First-principles data

tetragonal EuGaAl3 in I-4m2, (001)-plane biaxial strain: -2% by GGA-PBEsol => net spin moment 1.39 μB per atom
orthorhombic Ru2P in Pnma, (001)-plane biaxial strain: -1% by GGA-PBE => electronic DOS in a window of about ±0.4 eV centered on the Fermi energy 0.863 states/eV per atom
hexagonal MgCo6Ge6 in P6/mmm, +3.6% uniaxial strain parallel to [11-20] by GGA-PBEsol => atomic volume 12.9 Å³ per atom; vs expt.: unstrained MgCo6Ge6 (P6/mmm): volume = 13.27 Å³/atom (diffraction)
ScSbSeTe2, sheet, in-plane strain: +2%, biaxial by SevenNet-0 (machine-learned potential) => lowest ω_opt(Γ) (< 0 if imaginary) 35.35 cm⁻¹
Be2BiCl in P3m1 by PBE+D3(BJ) => ΔHf 0.23 eV atom⁻¹
HfZr5N6 in P-6m2, +2% biaxial strain in the (10-10) plane by PET-OMat-S (machine-learned potential) => atomic volume 12.4 Å³ per atom
orthorhombic Na4Cl3Br in Pmmm by HSE06@PBE => theoretical minimum vertical band gap 4.814 eV
tetragonal Li6O2ClBr in P4/mmm, +2.4% uniaxial strain parallel to [001] by GGA-PBE => atomic volume 12.3 Å³ per atom
rhombohedral BAlNP in R3m, under biaxial strain of +2% in the (0001) plane, other dimensions fixed by GW (G0W0@PBE) => theoretical energy gap 1.87 eV
cubic perovskite LaCoO3 by GGA-PBEsol => electronic DOS in a window of about ±0.2 eV centered on the Fermi energy 0.830 states/eV per atom, spin polarisation of the electronic states near the Fermi level -80.17 %
L12 Fe3Pt in Pm-3m by DFT-LDA => electronic DOS in a window of about ±0.2 eV centered on the Fermi energy 1.388 states/eV per atom, spin polarisation of the electronic states near the Fermi level -10.32 %, maximum local spin moment 2.370 μB; vs expt.: ordered moment = 2.7 μB (for Fe)
GeF2 in Pnma by PBE0@PBE (remark: doubtful: the step to a band edge, which was taken from another method's bands, may not hold here) => theoretical energy gap 5.97 eV